Calculated properties

## Hf3N4 (C2/m, no. 12)
HSE results
calculated direct gap Eg^dir: 1.91 eV
calculated Eg (with SOC): 1.88 eV
measured: Hf3N4 (I-43d): band gap 1.8 eV (at an unstated temperature, by x-ray absorption and emission), band gap 2.05 eV (soft X-ray absorption and emission spectroscopy)

## Si6O5(PO4)5 (P1, no. 1)
HSE results
calculated direct gap Eg^dir: 0.95 eV